According to PET-OMAD-S (machine-learned potential), alpha-zirconium has an average volume per atom of 22.5 Å3/atom. Measurements on Zr (P63/mmc) find a volume of 23.28 Å³/atom (diffraction).
According to SCAN, ordered Ta0.25Nb0.75N (C2/m) has a theoretical electronic band gap of 0.00 eV.
At the PBE level, BaSr2Ru3O9 (P4/mmm) (-3% uniaxial strain along [100]) shows a density of states N(E) averaged over approximately E_F ± 0.4 eV of 0.575 states/eV per atom, a near-E_F spin polarization of -2.44 % and a highest spin moment of any atom of 1.368 Bohr magnetons.
At the PET-OMat-S (machine-learned potential) level, RhCuAl2 (P4mm) shows a formation enthalpy of -0.50 eV/atom.
At the AM05 level, Ti2NbN3 (P-3m1) (on the lattice of Zr2NbN3) shows a density of states N(E) averaged over approximately E_F ± 0.2 eV of 0.569 states/eV per atom.
At the PBEsol level, LuNi4P2 (P42/mnm) (+1.5% biaxial strain in the (100) plane, other dimensions held) shows an average nearest-neighbor distance of 2.346 Å, a smallest first-neighbour distance of lutetium of 2.762 Å and a maximum distance from Lu to its first-shell neighbors of 3.146 Å.
At the SCAN level, ordered Sn0.25Si0.75 (C2) (remark: doubtful: it includes the strain energy of another functional's geometry) shows a formation enthalpy of 0.31 eV/atom.
According to PBEsol, Al2Cu (I4/mmm) (at 12 GPa) (remark: without LO-TO splitting) has an ω_max(Γ) of 335 cm⁻¹.
At the SevenNet-0 (machine-learned potential) level, Ta9Co2S6 (P-62m) (+1.5% biaxial strain in the (0001) plane) shows an average volume per atom of 18.2 Å3/atom.
At the PBEsol level, Al4P2AsSb (Pmm2) (+1% uniaxial strain along [010]) (remark: without LO-TO splitting) shows an ω_max(Γ) of 398 cm⁻¹.
According to SevenNet-0 (machine-learned potential), Pb2TiSnO6 (P4/mmm) (remark: without LO-TO splitting) has an ω_max(Γ) of 715 cm⁻¹.
At the PBEsol level, HfV (P-6m2) shows a lattice constant a of 3.032 Å, a lattice parameter c of 4.488 Å, a ρ of 10.66 g cm⁻³, an average nearest-neighbor distance of 2.846 Å, a smallest first-neighbour distance of vanadium of 2.846 Å and a maximum distance from V to its first-shell neighbors of 3.032 Å.
According to r2SCAN, SrZrFe4 (F-43m) (at 12 GPa) has a net spin moment of 1.24 μB/atom.
At the LDA level, β-germanium monotelluride shows an aggregate compressional wave velocity V_P of 4.317 km s⁻¹, a transverse elastic wave velocity in the polycrystal of 2.713 km s⁻¹ and a Debye temperature Θ_D from the average sound velocity of 302.3 K. Measurements on GeTe (rhombohedral, R3m) find a longitudinal speed of sound of 3.384 km/s (ceramic, 300 K, ultrasonic flaw detector), a transverse speed of sound of 1.959 km/s (ceramic, 300 K, ultrasonic flaw detector) and a Debye temperature of 215.3 K (ceramic, 300 K, from elastic constants, derived from ultrasonic sound velocities).
At the PBEsol level, ordered InP0.5As0.5 (P-4m2) (+0.5% biaxial strain in the (001) plane) shows an out-of-plane strain normal to (001) of -0.561 %.
According to LDA, LN (C2/m) (+1% uniaxial strain along [010]) (remark: doubtful) has a hole effective mass (harmonic mean over directions) of 1.394 m0.
According to PBE, Fe2Co3Au3 (Pmmm) (at 16 GPa) has a lattice constant a of 3.704 Å, a b lattice parameter of 3.731 Å, a lattice parameter c of 7.449 Å, a ρ of 14.19 g cm⁻³, an average nearest-neighbor distance of 2.566 Å and a smallest first-neighbour distance of iron of 2.535 Å.
According to PBE, bcc potassium metal (remark: doubtful) has an average nearest-neighbor distance of 4.572 Å, a lattice constant a of 5.280 Å and an average nearest-neighbor distance at the 8-coordinate K site of 4.572 Å. When it is measured, a = 5.33 Å (bcc).
According to PBEsol, ordered In0.5Ga0.5N (R3m) (at 1 GPa) has a theoretical electronic band gap of 0.20 eV. As measured, In0.5Ga0.5N (alloy, wurtzite, P63mc) has a band gap of 1.75 eV (film, 295 K, optical absorption).
According to LDA, SnSi5 (C2/m) (-3% biaxial strain in the (100) plane) has a lattice constant a of 13.29 Å, a b lattice parameter of 3.828 Å, a lattice parameter c of 10.86 Å, a ρ of 3.416 g cm⁻³, an average nearest-neighbor distance of 2.344 Å and a smallest first-neighbour distance of silicon of 2.280 Å.
At the PBEsol level, PdAuSn2 (P-3m1) (+2% uniaxial strain along [0001]) shows a lattice constant a of 4.131 Å, a lattice parameter c of 5.701 Å, a ρ of 10.66 g cm⁻³, an average nearest-neighbor distance of 2.758 Å, a smallest first-neighbour distance of palladium of 2.738 Å and a maximum distance from Pd to its first-shell neighbors of 2.851 Å.
According to PET-OMAD-S (machine-learned potential), HfSc3N4 (Pm-3m) has an average volume per atom of 11.1 Å3/atom.
According to LDA, NbCrCSi (Pmm2) has a density of states N(E) averaged over approximately E_F ± 0.2 eV of 0.662 states/eV per atom and an average v_F of 2.407 10⁵ m/s.
According to rev-vdW-DF2, PbTiO2S (Pmm2) has a theoretical minimum direct band gap of 1.106 eV.
According to PBEsol, ZrSnGe4Si2O16 (Cm) (-0.8% uniaxial strain along [001]) has a hole effective mass (harmonic mean over directions) of 1.449 m0, an energy relative to the unstrained structure of 0.650 meV/atom and a tension-positive uniaxial stress of -2.145 GPa.
According to PBE, cubic gallium(III) arsenide (+1.5% uniaxial strain along [110]) has a ρ of 5.018 g cm⁻³, an average nearest-neighbor distance of 2.489 Å, a smallest first-neighbour distance of arsenic of 2.489 Å, a maximum distance from As to its first-shell neighbors of 2.503 Å and a mean strain normal to the load axis of -0.319 %. In experiments on unstrained GaAs (F-43m), the density is 5.31 g/cm³ (crystalline).
At the PET-OMat-S (machine-learned potential) level, ordered Ti0.5Zr0.5C (P6_3mc) shows a formation enthalpy of -0.36 eV/atom.
According to PET-MAD-S 1.6 (machine-learned potential), stannic oxide (P6_222) has an average volume per atom of 22.5 Å3/atom. When SnO2 (P42/mnm) is measured, the volume is 11.92 Å³/atom (diffraction).
At the rev-vdW-DF2 level, Ag2PbBiI (P3m1) shows a second-order elastic constant C44 of 3.29 GPa and a Poisson's ratio from the Hill-averaged bulk and shear moduli of 0.419.
According to r2SCAN, In2AlP2As (P3m1) has a lowest zone-centre optic mode frequency (negative when imaginary) of 47.71 cm⁻¹.
According to revPBE+D3, Mg6S3Te2Se (P31m) has a conduction-band effective mass of 0.25 m0.
According to PET-OMat-S (machine-learned potential), Ba2NbTiO6 (P4/mmm) (+4.5% shear strain between [100] and [001]) (remark: without LO-TO splitting) has an ω_max(Γ) of 611 cm⁻¹.